GaP (gallium(III) phosphide) | DFT-LDA | atomic volume 20.1 Å3/atom; vs lab value: volume 20.24 Å³/atom (diffraction)
argutite (germania), +1.5% biaxial strain in the (001) plane | DFT (PBEsol) | modulus of rigidity (Hill average) 124.8 GPa | Young's modulus (Voigt–Reuss–Hill average) 309.5 GPa | elastic tensor component C11 249.3 GPa | elastic tensor component C12 130.0 GPa | elastic tensor component C13 150.2 GPa; vs lab value: unstrained GeO2 (P42/mnm): C11 337.2 GPa (single crystal, ultrasonics); unstrained GeO2 (rutile structure, P42/mnm): C12 188.2 GPa (298 K), C13 187.4 GPa (298 K); unstrained GeO2 (tetragonal, P42/mnm): shear modulus 150 GPa, Young's modulus 378 GPa